Q: What does DFT (PBE) give for β-tin (+3% biaxial strain in the (001) plane)?
A: The theoretical band gap is 0.00 eV.
In experiments on unstrained Sn (I41/amd), the band gap is 0 eV (a metal, no gap).

Q: What does WC give for zinc-blende ZnS (No. 216) (+1.5% biaxial strain in the (001) plane)?
A: The m_e* is 0.16 m_0.
Measurements on unstrained ZnS (cubic, F-43m) find an electron mass of 0.34 m_e.

Task: estimate the DFT (LDA) result for defect chalcopyrite mercury thiogallate.
Answer: cell volume per atom 21.6 Å^3/atom
In the lab, HgGa2S4 (I-4) shows a volume of 22.21 Å³/atom (diffraction).

Q: What does DFT (PBEsol) give for AuCu3-type Sn3Y (No. 221)?
A: The electronic density of states near the Fermi level (within about 0.4 eV) is 0.512 states/eV per atom, the shear modulus (VRH average) is 21.40 GPa, the Young's modulus (Voigt–Reuss–Hill average) is 57.88 GPa, the C11 is 81.58 GPa, the C12 is 57.00 GPa and the C44 is 31.03 GPa.

Task: estimate the DFT (r2SCAN) result for W (tungsten) (+2% biaxial strain in the (111) plane).
Answer: intrinsic resistivity at 300 K 5.6 micro-ohm cm
When unstrained W (bcc, Im-3m) is measured, the resistivity is 5.65 μΩ cm (300 K).

Task: estimate the DFT (PBEsol) result for rock-salt yttrium antimonide (No. 225) (on the lattice of LaSb).
Answer: mean NN distance 3.226 Å and mean distance between the yttrium site and the 6 closest atoms 3.226 Å

Q: What does DFT (PBEsol) give for zinc-blende GaP (F-43m)?
A: The theoretical min. direct gap is 1.784 eV.
Experimentally, GaP (F-43m) has a smallest direct gap of 2.8 eV.

Task: estimate the DFT (PBEsol) result for rock-salt PbSe (Fm-3m) (remark: without LO-TO splitting).
Answer: ω_max(Γ) 50 1/cm
In experiments on it, the zone-centre TO phonon is 44 cm⁻¹ (300 K).